Ba2SmInTe5 [Cmc21, orthorhombic]
functional: HSEsol
remark: 4f levels left out
calculated band gap: 1.32 eV

hexagonal indium nitride
functional: PBE0
elastic constant C33: 239 GPa
elastic constant C44: 55.7 GPa
elastic constant C66: 62.2 GPa
measured: InN (P63mc): C33 = 265 GPa (film, grazing-incidence inelastic x-ray scattering), C44 = 55 GPa (film, grazing-incidence inelastic x-ray scattering), C66 = 58 GPa (film, grazing-incidence inelastic x-ray scattering)

beta-cadmium diphosphide
functional: r²SCAN
static dielectric constant: 10.6

rubidium chlorate [R3m, rhombohedral]
functional: PBE
remark: without LO-TO splitting
highest zone-center phonon frequency: 905 cm-1

L12 TaRh3 [Pm-3m]
functional: revPBE+D3
net magnetic moment: 0.00 μB/atom

cesium nitrate [P31, trigonal]
functional: rev-vdW-DF2
volume: 17.4 Å³/atom
measured: volume = 17.70 Å³/atom (diffraction)

CaI2 [P-3m1]
functional: r²SCAN
lattice constant a: 4.515 Å
lattice constant c: 7.248 Å
measured: a = 4.489, c = 6.974 Å

KSbSe2 [P-1, triclinic]
functional: BLYP
formation energy: -0.75 eV/atom